Simulation summary

PBE+D3(BJ) run on Janus SnSSe [P3m1] finished: calculated band gap = 0.75 eV [expt.: SnSSe (alloy, P-3m1): band gap 1.59 eV (nanostructure, diffuse reflectance)]
rev-vdW-DF2 run on SnCaCl4 [P4/nmm] finished: calculated band gap = 2.81 eV
mBJ run on SnZrBa2O6 [Fm-3m] finished: calculated band gap = 5.26 eV [expt.: BaZr0.5Sn0.5O3 (alloy, Pm-3m): band gap 4.2 eV (UV-vis diffuse reflectance at room temperature)]
GGA-PBEsol run on Sn3SrBa2O9 [P2/m], same cell size and shape as Ba2SrTi3O9 finished: calculated band gap = 2.44 eV
GFN1-xTB (tight binding) run on MoSi4C5 [P3m1], uniaxially strained by -1.5% along [0001] finished: calculated band gap = 0.00 eV
HSE06@PBE run on calcium nitride hydride [P-3m1] finished: calculated band gap = 2.80 eV
WC run on MgHgF4 [Cmmm], -0.8% biaxial strain in the (100) plane finished: calculated band gap = 2.06 eV
HSE06@PBE run on W2SeTe3 [P-3m1] finished: calculated band gap = 0.81 eV
GGA-PBEsol run on InGa2P3 [I-4m2], -3.6% uniaxial strain along [100], other dimensions held finished: calculated band gap = 1.08 eV
optB88-vdW run on Ru2TaTi [P4/mmm], -1% isotropic strain within the (110) plane finished: calculated band gap = 0.00 eV
B3LYP run on STO [Amm2] finished: calculated band gap = 3.85 eV [expt.: SrTiO3 (cubic perovskite, Pm-3m): band gap 3.2 eV]
optB86b-vdW run on L11 CuPt, uniaxially strained by -1% along [0001] finished: calculated band gap = 0.00 eV
BLYP run on HfNb2V3N6 [P3m1], +1% uniaxial strain along [11-20] finished: calculated band gap = 0.00 eV
HSE run on spherocobaltite (cobalt carbonate), uniaxially strained by -1.5% along [0001] finished: calculated band gap = 4.56 eV
GGA-PBE run on NiFeB2 [Pmn2_1], +4.5% [001]/[010] shear strain finished: calculated band gap = 0.00 eV
r2SCAN+rVV10 run on Nb3N2 [R-3m] finished: calculated band gap = 0.00 eV
r²SCAN run on Al2GaP2As [Imm2] finished: calculated band gap = 1.76 eV
HSE run on ZnCdO2 [P3m1], uniaxially strained by -3% along [0001] finished: calculated band gap = 1.27 eV
LDA run on bismuth telluroiodide, 2D slab, biaxial strain ε∥ = -0.75% finished: calculated band gap = 1.71 eV
GW (G0W0 from PBE) run on perovskite-type rubidium niobate [Amm2] finished: calculated band gap = 3.50 eV
HSEsol run on NiCrSe2 [P-3m1], uniaxially strained by +1.6% along [1-100] finished: calculated band gap = 0.00 eV
PBE+D3(BJ) run on MoTaS2Te2 [P3m1], +2.4% isotropic strain within the (0001) plane finished: calculated band gap = 0.00 eV
r2SCANh+SOC run on InAlN2 [P3m1] finished: calculated band gap = 1.89 eV [expt.: Al0.5In0.5N (alloy, wurtzite, P63mc): optical gap 2.56 eV (film, sputtered on sapphire, degenerate n-type 10^20-10^21 cm-3, Burstein-Moss shifted)]
GW (G0W0 from PBEsol) run on MgZnO2 [P-6m2] finished: calculated band gap = 3.03 eV [expt.: Mg0.5Zn0.5O (alloy): band gap 4.5 eV (film)]